Computed values

crystal; space group; system; functional; remark; result; experiment
MoV3S8; P1; N substituting for S (site 5 of 8), 1 in 16; PBEsol+DMFT; -; "largest lasting moment of a d shell in the paramagnet 0.591 μB; largest instantaneous moment of a d shell 1.834 μB"; -
RuSe2; Pa-3, #205; neutral Ru on the Se site (Ru_Se), supercell of 24 atoms; r2SCAN meta-GGA; -; "mean outward shift of the defect site's first shell of neighbours -0.044 Å; largest shift of a host atom 0.057 Å"; -
Sc6RhAs2 (10-10); P-62m, #189; 19.0 Å thick; SevenNet-0 (machine-learned potential); -; surface energy 0.76 J/m2; -
akimotoite (MgSiO3); R-3, #148; substitutional Y on the Mg site (Y_Mg), 1 of 8 replaced; rev-vdW-DF2; doubtful: it includes the strain energy of another functional's geometry; substitution energy 3.20 eV; -
FeCo4Ni8 (100); C2/m, #12; 11.7 Å thick; r2SCAN meta-GGA; -; "density of states within about 0.2 eV of the Fermi level 0.884 states/eV per atom; spin polarisation near the Fermi level -67.56 %; largest spin moment on one atom 3.045 μB"; -
In2Al3P3Sb2 (11-20); R3m, #160; 6.2 Å thick; HLE16; -; electron affinity 5.22 eV; -
Zn4Sn4PNAs6; P1, #1; -; PET-OMat-S (machine-learned potential); -; bulk modulus 58 GPa; -
B1 GaN; -; substitutional Al on the Ga site (Al_Ga), 1 of 27 replaced; HLE16; -; "theoretical widest gap near the Fermi level 1.365 eV; theoretical gap between filled and empty levels 1.365 eV"; undoped GaN (wurtzite, P63mc): band gap = 3.51 eV (2 K)
Mn2Co2SiGe (11-20); P-6m2, #187; 4.0 Å thick; r2SCAN meta-GGA; -; "density of states within about 0.2 eV of the Fermi level 0.747 states/eV per atom; spin polarisation near the Fermi level -28.16 %; largest spin moment on one atom 3.361 μB"; -
CsSnGaF6; P1, #1; neutral F vacancy (V_F) (site 4 of 6), 27-atom cell, chemical potentials of the pure elements; N12; doubtful: it includes the strain energy of another functional's geometry; formation energy 5.46 eV; -
Ir2PtNiAl4; P4mm; neutral Ni-on-Ir antisite (8-fold site), 32-atom cell; r²SCAN+rVV10; -; density of states within about 0.4 eV of the Fermi level 0.296 states/eV per atom; -
Ti5WMn4; P4/mmm, #123; neutral Mn on the W site (Mn_W), 40-atom cell, chemical potentials of the pure elements; PET-OMat-S (machine-learned potential); -; formation energy -0.42 eV; -
CdZn4O5; I-4m2, #119; substitutional Cu on the Cd site (Cu_Cd), 1 of 5 replaced; DFT-LDA; doubtful; "net spin moment of the cell 0.000 μB; largest spin moment on one atom 0.000 μB"; -
β-GaSe; -; substitutional Co on the Se site (Co_Se), 1 of 16 replaced; PET-OMat-S+D3(BJ) (machine-learned potential); -; substitution energy 3.66 eV; -
Sc2Sb2Se3Te3; Cm, #8; atomically thin sheet, 1 ML; rev-vdW-DF2; doubtful; ionization energy 5.08 eV; -
IrNi5Zn4 (101); P4/mmm, #123; 5.2 Å thick; HSE06 hybrid DFT; -; theoretical band gap 0.00 eV; -